DFT results

In experiments on BiNbO4 (phase not stated), the band gap is 3.5 eV. In experiments on BiNbO4 (P-1), the optical gap is 3.36 eV (at an unstated temperature, by diffuse reflectance, on a polycrystal). According to HSE06, bismuth niobium oxide (BiNbO₄) [C2, No. 5] has a theoretical minimum direct band gap of 4.46 eV, a theoretical band gap in the presence of spin-orbit coupling of 3.45 eV and a theoretical lowest direct energy gap with spin–orbit effects of 3.99 eV.